{"compound": "LiBa4Ga5Se12", "space_group": "P-421c, No. 114", "measured": "volume 27.35 Å³/atom (93 K, diffraction)", "method": "BLYP", "volume per atom [A^3/atom]": 30.7}
{"compound": "Pb3Bi(PO4)3", "space_group": "Cc, No. 9", "method": "DFT (PBEsol)", "volume per atom [A^3/atom]": 14.8}
{"compound": "tetragonal CeC2", "space_group": "I4/mmm", "measured": "volume 16.21 Å³/atom (diffraction)", "method": "AM05", "volume per atom [A^3/atom]": 14.3}
{"compound": "UB2", "space_group": "P6/mmm", "measured": "volume 11.28 Å³/atom (diffraction)", "method": "DFT (PBE)", "volume per atom [A^3/atom]": 11.0}
{"compound": "LiBa4Ta3O12", "space_group": "P63mc", "measured": "volume 13.91 Å³/atom (diffraction)", "method": "r2SCAN+D3", "volume per atom [A^3/atom]": 13.8}
{"compound": "La3CuO2S3", "space_group": "Pnma, No. 62", "measured": "volume 19.20 Å³/atom (diffraction)", "method": "vdW-DF3-opt2", "volume per atom [A^3/atom]": 18.9}
{"compound": "ReB4", "space_group": "P63/mmc, No. 194", "method": "revTPSS", "volume per atom [A^3/atom]": 7.9}
{"compound": "Zr2Co", "space_group": "I4/mcm", "measured": "volume 18.62 Å³/atom (diffraction)", "method": "HSE06+D3", "volume per atom [A^3/atom]": 18.2}